V7(PO4)6 [#2], element: V / PBEsol+U+V / mean linear-response U 6.43 eV / average intersite interaction V with the ligands from linear-response theory 1.26 eV / d character of the VBM (PBEsol+U+V) 65 %
Ba3SnN [#123], treated as non-magnetic / DFT (r2SCAN) / E_form -0.67 eV atom⁻¹
indium(I) tetrafluoroborate [#62] / DFT (r2SCAN) / bulk modulus 19 GPa
chalcopyrite-type zinc tin antimonide, face: (0 0 1) / r2SCAN+rVV10, with faces that a learned potential relaxed and DFT didn't / energy of formation of a 5 nm nanocrystal based on surface slabs optimised with an ML potential instead of DFT 0.084 eV atom⁻¹
Ge2Sb2Se5 [#164] / HSE06+D3 / calculated minimum vertical gap between the valence and conduction bands 0.20 eV / calculated fundamental gap including spin–orbit effects 0.11 eV / crystal density 6.13 g/cm³ / formation energy ΔEcp relative to the most competing phases 34 meV/atom
Hf4Pt2In5 [#10] / DFT (r2SCAN) / calculated E_gap 0.00 eV
zircon (ZrSiO4) / r2SCAN0 / average volume per atom 10.8 Å^3/atom; vs experiment: volume = 10.97 Å³/atom (diffraction)
TlB15As8P8 [#5], (110)-oriented surface / DFT (r2SCAN) (remark: may be polar) / surface energy σ 1.31 J/m2
Pr2Pd2O7 [#227] / hybrid DFT (HSE06) (remark: 4f levels left out) / calculated minimum vertical gap between the valence and conduction bands 2.62 eV / calculated fundamental gap including spin–orbit effects 2.12 eV
lanthanum(III) tungstate [#60] / DFT (r2SCAN) / bulk modulus 33 GPa; vs experiment: La2W3O12 (C2/c): bulk modulus = 63.4 GPa (powder, diamond-anvil-cell XRD to 6 GPa)
Pu3Co [Cmcm] / DFT (r2SCAN) / crystal density 13.97 g/cm³ / formation energy ΔEcp relative to the most competing phases -1 meV/atom / cohesive energy 3.64 eV atom⁻¹ / density of states at the Fermi level 1.79 per eV per atom; vs experiment: density = 14.76 g/cm³ (orthorhombic, X-ray density)
V2Ni21B6 [#225], treated as non-magnetic / DFT (r2SCAN) / E_form -0.27 eV atom⁻¹
Th2Co2In [#65] / r2SCAN+rVV10 / average volume per atom 21.1 Å^3/atom
Ra4ZrO6 [#167], (01-11)-oriented surface / DFT (r2SCAN) / surface energy σ 0.70 J/m2
CaAs [P-62m] / r2SCAN+rVV10 / average volume per atom 26.0 Å^3/atom; vs experiment: volume = 26.39 Å³/atom (diffraction)
LaCoAl4 [#51], neutral Co vacancy defect (VCo), Co-rich limit / DFT (r2SCAN) / formation energy E_f 2.10 eV
Rh5Al2Si [#55] / DFT (r2SCAN) / average volume per atom 13.3 Å^3/atom
CeTmRu [#62], (010)-oriented surface / DFT (r2SCAN) / surface energy σ 1.16 J/m2
Sr19In9N9 [#12] / r2SCAN+rVV10 (remark: the magnetic order is undecided) / highest magnetic moment on any atom 0.18 Bohr magnetons / saturation magnetization 0.00 T / absolute spin polarisation at the Fermi level 28 % / ferromagnetic stabilization energy relative to the lowest competing magnetic order -4 meV per magnetic atom
Sm3Fe2Ge7 [#65] / DFT (r2SCAN) / crystal density 7.74 g/cm³ / formation energy ΔEcp relative to the most competing phases 51 meV/atom / density of states at the Fermi level 0.47 per eV per atom
RbHoP2O7 [P21/c], (001) surface / r2SCAN+rVV10 (remark: 4f levels left out) / VBM depth below vacuum 6.71 eV
Ba5Si2N6 [#19] / DFT (r2SCAN) / E_form -1.09 eV atom⁻¹
K2NiF4-type dicalcium silicate [#139] / DD-r2SCANH / smallest vertical gap relative to the band gap Eg, both from DD-r2SCANH 0.82 eV
In3SbSe2 [#71] / DFT (r2SCAN) / average volume per atom 26.2 Å^3/atom
CuMnVO4 [#63] / r2SCAN+U+rVV10 / shear modulus of elasticity 44 GPa / Young's modulus of elasticity 118 GPa
Ti3N2 [Immm], (103) surface / r2SCAN+rVV10 / workfunction 3.31 eV
silver copper sulfide [#63] / DFT (r2SCAN) / crystal density 6.14 g/cm³ / formation energy ΔEcp relative to the most competing phases 17 meV/atom / cohesive energy 3.42 eV atom⁻¹; vs experiment: density = 6.26 g/cm³ (stromeyerite, calculated from X-ray cell)
InIrO4 [#13], (100)-oriented surface / DFT (r2SCAN) / workfunction 6.62 eV
TlSr20Au7O32 [#121] / r2SCANh / calculated fundamental gap including spin–orbit effects 2.78 eV / crystal density 7.06 g/cm³ / formation energy ΔEcp relative to the most competing phases 15 meV/atom
CuAl5 [#123] / DFT (r2SCAN) / charge-current spin polarization Pj (majority spin positive) 0.00 % / smallest principal value of the plasma frequency tensor 8.82 eV / plasma frequency maximized over polarization directions 10.15 eV / resistivity × mean free path (ρλ) 6.8 10⁻¹⁶ Ω m² / resistivity–mean free path product along the most favorable axis 6.4 10⁻¹⁶ Ω m² / ρ0λ along the worst transport axis 7.8 10⁻¹⁶ Ω m²
β-CdP2 [P43212], interstitial Mg / the study of a defect (r2SCAN, against HSE06's band edges) / energy of formation of the defect with the Fermi energy at the gap centre, in the growth limit that favours it 2.21 eV / interstitial E_f at EF = Eg/2 (elemental chemical potential) 1.01 eV
scheelite-type lutetium orthovanadate / r2SCAN+rVV10 / average volume per atom 11.2 Å^3/atom; vs experiment: LuVO4 (I41/amd): volume = 12.80 Å³/atom (298 K, diffraction)